| Crystal | Symmetry | System | measured | Theory | Result |
|---|---|---|---|---|---|
| ordered Zr0.5Ti0.5Se2 | I-4m2 | - | Zr0.5Ti0.5Se2 (P2/m): volume 23.13 Å³/atom (diffraction) | PET-MAD-S 1.6 (machine-learned potential) | average volume per atom 24.3 Å³ per atom |
| alpha-germanium(II) telluride | R3m | under 1 GPa pressure | GeTe (R3m) at ambient pressure: optical gap 0.8 eV (crystalline, approximate absorption edge, probably Burstein-shifted above the true gap) | hybrid DFT (HSE06) | computed bandgap energy 0.77 eV |
| MgHfOs2C4 | P4mm | - | - | DFT-PBE | formation energy 0.36 eV per atom |
| Mn3FeGe4 | R3 | at 4 GPa | - | LAK | computed bandgap energy 0.00 eV |